At the PBEsol level, nickel oxide [I4/mmm] (remark: not the ground state) shows a DOS within ~0.4 eV of E$_{F}$ of 0.862 states/eV per atom, an electron spin polarization in an energy window around E$_{F}$ of -20.32 % and a largest single-site spin moment (m$_{max}$) of 1.004 μ_B. In experiments on NiO (Fm-3m), the ordered moment is 2 μB (for Ni, bulk). According to MACE-MPA-0 (machine-learned potential), IrAuCd$_{2}$In$_{2}$ [P4/mmm] has a Hill shear modulus of 14.37 GPa, an E$_{VRH}$ of 40.09 GPa, an elastic stiffness c11 of 87.37 GPa, an elastic stiffness c12 of 54.62 GPa, an elastic stiffness c13 of 54.00 GPa and an elastic stiffness c33 of 75.92 GPa. At the AK13 level, CdZn7S6Se2 [P3m1] shows a calculated electronic band gap of 2.84 eV. According to r²SCAN, Sc$_{4}$CuSeS$_{2}$ [P2/m] has a mass per unit volume of 4.293 g cm⁻³, a ⟨d$_{NN}$⟩ of 2.623 Å, a lattice parameter a of 6.500 Å, a unit-cell edge length b of 3.680 Å, a c-axis lattice parameter of 6.585 Å and an angle between the a and c axes of the conventional cell of 108.4 deg. At the HSE06+D3(BJ) level, C₁₂H₈AgN₅O₃ [C2, no. 5] (at 1.5 GPa) shows a calculated smallest direct gap of 3.146 eV and a hole effective mass m$_{h}$* harmonically averaged over directions of 4.026 mₑ. According to Buckingham (force field), titanium dioxide [P6$_{3}$/mmc] (8 GPa) has a V/N of 23.5 Å^3/atom. When TiO2 (P42/mnm) at ambient pressure is measured, the volume is 10.41 Å³/atom (diffraction). According to PBEsol, diyttrium carbide electride [R$\bar{3}$m] has a DOS within ~0.2 eV of E$_{F}$ of 0.932 states/eV per atom and an avg. Fermi velocity v$_{F}$ of 2.296 10⁵ m/s. According to HISS, CaFeIrGe2 [I-4m2] has a DOS within ~0.2 eV of E$_{F}$ of 0.293 states/eV per atom, an electron spin polarization in an energy window around E$_{F}$ of 27.57 % and a largest single-site spin moment (m$_{max}$) of 2.644 μ_B.